Simulation summary

We ran r2SCAN+rVV10 on GaPHCl (space group P-3m1) and found that its average volume per atom is 20.6 Å³/atom.
When Nb6RhGa (space group Pm-3) is calculated with DFT-r2SCAN, the shear modulus G is 83 GPa and the Young's modulus of elasticity is 219 GPa.
When Ag (space group Cm) is calculated with r2SCAN+rVV10, the average volume per atom is 17.4 Å³/atom. Experiment gives Ag (Fm-3m) a volume of 17.06 Å³/atom (diffraction).
We ran DFT-r2SCAN on AgTiTe2 (space group P-3m1) (remark: the magnetic order is undecided) and found that its largest site-resolved magnetic moment is 0.96 μ_B, its net magnetization is 0.12 T, its magnitude of the spin polarization at the Fermi level is 100 % and its energy of the lowest non-ferromagnetic order relative to the ferromagnetic state is 2.5 meV per magnetic atom.